First-principles data

Formula  Space group  Case  Method  Remark  Result  experimental value
Hf2ZrVO8  P-42m  -  r2SCAN  -  maximum spin magnetic moment on a single atom 0.967 μB; median of the energy distribution of optical transitions 8.101 eV  -
hexagonal Gd2O3  P-3m1  +0.8% biaxial strain in the (11-20) plane  HSE06  -  maximum spin magnetic moment on a single atom 6.845 μB  -
Rb2VBr5  I4mm  -2.4% uniaxial strain along [001]  HSEsol  -  maximum spin magnetic moment on a single atom 1.992 μB  -
CaFeBi2O6  R3  -  LAK  -  maximum spin magnetic moment on a single atom 1.766 μB  -
MnBiO4  I41/amd  spins parallel  PBEsol  -  maximum spin magnetic moment on a single atom 1.675 μB  -
Na2VS2F  C2/m  +2.25% shear strain between [010] and [100]  HSE06  doubtful: the result may have an error that comes from the set-up or the analysis  maximum spin magnetic moment on a single atom 1.817 μB  -
Ag2AlFeCl6I2  P1  spins ferromagnetic  B1WC  -  maximum spin magnetic moment on a single atom 3.853 μB  -
Cu4FeSi2S7  C2  -  WC  not the ground state  maximum spin magnetic moment on a single atom 3.333 μB  -
C6H18Cr2N12  R-3  at 2 GPa  r2SCAN  -  maximum spin magnetic moment on a single atom 2.683 μB  -
RbVBr3  P63/mmc  -1.5% uniaxial strain along [1-100]  LDA  -  maximum spin magnetic moment on a single atom 3.104 μB  unstrained RbVBr3 (P63/mmc): ordered moment = 1.53 μB (for V, neutron diffraction)
Cu4O3  I41/amd  -2.4% biaxial strain in the (110) plane  HSE06  -  maximum spin magnetic moment on a single atom 0.723 μB  Cu4O3 (I41/amd): ordered moment = 0.46 μB (for Cu, on Cu²⁺, the only magnetic site, by neutron diffraction, on a natural single crystal)
Y3Ni2MnAl3  P-62m  spins parallel  LDA (VWN)  -  maximum spin magnetic moment on a single atom 2.321 μB  -
C14H26NiO6  P-1  -  r2SCAN  -  maximum spin magnetic moment on a single atom 1.688 μB  -
Cs2CuMnI5Cl  Fmm2  spins up-up-down  HSEsol  -  maximum spin magnetic moment on a single atom 4.185 μB; E − E(FM start) 4.728 meV per Mn atom  -
Na3CrH6  C2/m  -1.5% biaxial strain in the (001) plane  HSE06  -  maximum spin magnetic moment on a single atom 2.983 μB; median of the energy distribution of optical transitions 7.843 eV; strain energy Es 1.172 meV per atom; average in-plane stress (tensile positive) -1.010 GPa  -
Ag2MnTeO6  R3  -  PBEsol  -  maximum spin magnetic moment on a single atom 2.662 μB; median of the energy distribution of optical transitions 3.346 eV  -
IrF4  Fdd2  +1% biaxial strain in the (100) plane  HSE06  -  maximum spin magnetic moment on a single atom 0.737 μB  -
ordered Mg1.5Zn0.5VO4  R-3m  -  PBEsol  -  maximum spin magnetic moment on a single atom 0.962 μB  -
MnAs2O6  P-31m  spins up-up-down  LDA (VWN)+U  -  maximum spin magnetic moment on a single atom 4.549 μB; E − E(FM start) -5.380 meV per Mn atom  -
EuHCl  P4/nmm  -0.5% uniaxial strain along [110]  PBEsol  -  maximum spin magnetic moment on a single atom 6.634 μB; strain energy Es 0.138 meV per atom; uniaxial normal stress (compression negative) -0.408 GPa  -
Na3PuO4  Fmmm  +1.2% biaxial strain in the (001) plane  HSE06  -  maximum spin magnetic moment on a single atom 3.473 μB  -
Mg3MnO4  Cmmm  -  r2SCAN  not the ground state  maximum spin magnetic moment on a single atom 4.357 μB  -
Cs2NaMnH6  P-3m1  spins parallel  PBEsol+SOC  -  maximum spin magnetic moment on a single atom 2.069 μB; largest absolute orbital contribution to an atom's magnetic moment 0.017 μB  -
Mn2NiO8  P-3  spins parallel  rev-vdW-DF2  -  maximum spin magnetic moment on a single atom 1.203 μB  -